We ran OFR2 on AuV in P4/mmm (uniaxially strained by +3% along [001], zero transverse strain) and found that its density of states within about 0.2 eV of the Fermi level is 1.184 states/eV per atom, its mean Fermi velocity is 3.495 10⁵ m/s, its energy relative to the unstrained cell is 9.565 meV/atom and its uniaxial stress, positive in tension is 7.280 GPa. When AsBi4La5 in Immm is calculated with PBEsol, the density of states within about 0.2 eV of the Fermi level is 0.165 states/eV per atom. When BCCr4 in I422 ((001) plane strained biaxially by -0.8%) is calculated with M11-L, the density of states within about 0.2 eV of the Fermi level is 0.738 states/eV per atom. We ran WC on CrPd2Ag in P4/mmm (at 16 GPa) and found that its density of states within about 0.2 eV of the Fermi level is 0.740 states/eV per atom, its mean Fermi velocity is 3.120 10⁵ m/s, its spin polarisation near the Fermi level is 80.42 % and its largest spin moment on one atom is 3.030 μB. When As2ClNdO4 in P4/mmm is calculated with PBEsol+SOC (remark: doubtful: the average over energy may be far from the value at the Fermi level itself, and can even change the other way), the density of states within about 0.2 eV of the Fermi level is 0.704 states/eV per atom. We ran PBEsol on Al2FeNi in P4/mmm and found that its density of states within about 0.2 eV of the Fermi level is 0.573 states/eV per atom and its mean Fermi velocity is 3.114 10⁵ m/s. When Ag2GaIn2Sn3 in C222 is calculated with v2-sregTM (remark: doubtful), the density of states within about 0.2 eV of the Fermi level is 0.347 states/eV per atom. When SnCd4Se4Te in R3m is calculated with r2SCAN, the density of states within about 0.2 eV of the Fermi level is 0.126 states/eV per atom. When Mo2Al3 in I4/mmm (+1.2% biaxial strain in the (001) plane) is calculated with LDA, the density of states within about 0.2 eV of the Fermi level is 0.517 states/eV per atom. When Cu2MgSnTe4 in Amm2 is calculated with optB88-vdW, the density of states within about 0.2 eV of the Fermi level is 0.315 states/eV per atom. We ran PBEsol on CsF6Tc in R-3m and found that its density of states within about 0.2 eV of the Fermi level is 1.945 states/eV per atom. We ran MS-B86bl on Co5Mo3 in P4/mmm (remark: not the ground state; doubtful) and found that its density of states within about 0.2 eV of the Fermi level is 0.591 states/eV per atom. When B20-type manganese monogermanide ((111) plane strained biaxially by -2%) is calculated with PBEsol, the density of states within about 0.2 eV of the Fermi level is 0.824 states/eV per atom, the spin polarisation near the Fermi level is 6.49 %, the largest spin moment on one atom is 1.869 μB, the energy relative to the unstrained cell is 8.997 meV/atom and the mean in-plane stress, positive in tension is -5.360 GPa. Measurements on MnGe (P213) find an ordered moment of 1.81 μB (for Mn, in a model of a helix of constant moment, at 1.8 K, by neutron diffraction, on a powder). We ran r2SCAN on Ba4Ni in Fdd2 and found that its density of states within about 0.2 eV of the Fermi level is 0.825 states/eV per atom. We ran PBEsol on Al3Cr4Ta in P4/mmm and found that its density of states within about 0.2 eV of the Fermi level is 0.684 states/eV per atom, its spin polarisation near the Fermi level is -1.78 %, its shear modulus (Hill average) is 96.20 GPa, its Young's modulus (Hill average) is 237.5 GPa, its elastic constant C11 is 255.8 GPa and its elastic constant C12 is 115.4 GPa. We ran vdW-DF2 on BaIr2Tl5 in Immm (at 4.5 GPa) and found that its density of states within about 0.2 eV of the Fermi level is 0.445 states/eV per atom. When ordered Ta0.5Nb0.5Mo in Pmmm ((010) plane strained biaxially by -1%) is calculated with HSE06, the density of states within about 0.2 eV of the Fermi level is 0.602 states/eV per atom, the mean Fermi velocity is 7.277 10⁵ m/s, the energy relative to the unstrained cell is 2.634 meV/atom and the mean in-plane stress, positive in tension is -2.947 GPa. When NbAu5 in Cmmm (+2% biaxial strain in the (001) plane, other dimensions held) is calculated with r²SCAN+SOC, the density of states within about 0.2 eV of the Fermi level is 0.793 states/eV per atom, the energy relative to the unstrained cell is 13.74 meV/atom and the mean in-plane stress, positive in tension is 5.966 GPa. When Ni4Si in P4/nmm is calculated with PBEsol, the density of states within about 0.2 eV of the Fermi level is 1.163 states/eV per atom, the spin polarisation near the Fermi level is -37.99 % and the largest spin moment on one atom is 0.284 μB. We ran optB88-vdW on PdPtSi4 in R-3m and found that its density of states within about 0.2 eV of the Fermi level is 0.331 states/eV per atom. We ran PBEsol on Au4Bi4Cu in I-42m (under 4 GPa pressure) and found that its density of states within about 0.2 eV of the Fermi level is 0.448 states/eV per atom. We ran LAK on HfMoO5 in Amm2 (under 2 GPa pressure) (remark: doubtful: the average over energy may be far from the value at the Fermi level itself, and can even change the other way) and found that its density of states within about 0.2 eV of the Fermi level is 0.383 states/eV per atom. When Bi2NbSi2Zr in P4mm (uniaxial strain ε = -1.2% along [001]) is calculated with PBEsol (remark: doubtful), the density of states within about 0.2 eV of the Fermi level is 0.310 states/eV per atom. We ran MGGAC on MoRh6Sn in P4/mmm (+1% biaxial strain in the (001) plane) and found that its density of states within about 0.2 eV of the Fermi level is 0.598 states/eV per atom. We ran r²SCAN+D3(BJ) on Cl6Cu2Mo in R3 and found that its density of states within about 0.2 eV of the Fermi level is 0.537 states/eV per atom, its spin polarisation near the Fermi level is 99.99 % and its largest spin moment on one atom is 1.998 μB. When Mo5Pd in P4/mmm is calculated with PBEsol, the density of states within about 0.2 eV of the Fermi level is 1.047 states/eV per atom. When K2TcF6 (potassium hexafluorotechnetate(IV)) in P-3m1 is calculated with r²SCAN-L (remark: doubtful: the average over energy may be far from the value at the Fermi level itself, and can even change the other way), the density of states within about 0.2 eV of the Fermi level is 1.745 states/eV per atom. When F6FeNb in Fm-3m is calculated with r2SCAN (remark: doubtful: the run may have ended in a false, metastable or unconverged electronic or spin state), the density of states within about 0.2 eV of the Fermi level is 0.603 states/eV per atom and the spin polarisation near the Fermi level is -100 %. We ran r2SCAN on Fe6InGe in P4/mmm (+4.5% shear strain between [110] and [001]) and found that its density of states within about 0.2 eV of the Fermi level is 0.426 states/eV per atom, its spin polarisation near the Fermi level is 0.63 % and its largest spin moment on one atom is 2.640 μB. We ran HSE06+D3(BJ) on In3Se4 in R-3m (-2.4% uniaxial strain along [1-100]) and found that its density of states within about 0.2 eV of the Fermi level is 0.147 states/eV per atom, its energy relative to the unstrained cell is 3.410 meV/atom and its uniaxial stress, positive in tension is -1.996 GPa. When CoNi4 in Immm is calculated with r2SCAN, the density of states within about 0.2 eV of the Fermi level is 1.090 states/eV per atom, the spin polarisation near the Fermi level is -74.70 % and the largest spin moment on one atom is 1.955 μB. We ran rMS-RPBEl on Mn4Ta5W in P4/mmm (under 6 GPa pressure) and found that its density of states within about 0.2 eV of the Fermi level is 0.489 states/eV per atom.